Simulation summary

AlTe (aluminum monotelluride) (No. 12)
functional: r2SCAN+D3(BJ)
volume per atom: 31.5 Å^3/atom

NiAs-type palladium monotelluride
functional: r2SCAN
volume per atom: 21.8 Å^3/atom
expt.: volume = 21.17 Å³/atom (diffraction)